First-principles data

compound; symmetry; system; theory; remark; highest optical phonon frequency at Γ [cm-1]; lab value
Cu2SrO3; Pmmn; -1.5% uniaxial deformation along [001]; r2SCAN; "doubtful: the result may have an error that comes from the set-up or the analysis; without LO-TO splitting"; 591; -
BiNa2Cs; Fm-3m; -; PET-OMat-S (machine-learned potential); without LO-TO splitting; 117; -
Zn2Rh4HfMg; P4/mmm; -; PBEsol; without LO-TO splitting; 323; -
rock-salt gallium monotelluride; Fm-3m; -; rVV10; without LO-TO splitting; 62; GaTe (monoclinic layered, C2/m): highest zone-centre phonon 283 cm⁻¹ (single crystal, 300 K, micro-Raman)
AgPdHfSi2; I-4m2; -; HSE06; without LO-TO splitting; 552; -
Hg2Zn3Se4Te; R3m; at 6 GPa; MACE-MPA-0 (machine-learned potential); without LO-TO splitting; 238; -
CuTi2B2; Cmmm; -; PET-OMAD-S (machine-learned potential); without LO-TO splitting; 833; -
MnPtCu2; I4/mmm; -; SevenNet-0 (machine-learned potential); without LO-TO splitting; 199; -